Computed values

Compound & Symmetry & Theory & V/N [Å3/atom] & measured \\
\hline
orthorhombic AlF$_{5}$Zn & No. 63 & r2SCAN & 11.4 & - \\
NbS2Cl2 & C2/m & r2SCAN+rVV10 & 21.6 & volume 21.90 Å³/atom (diffraction) \\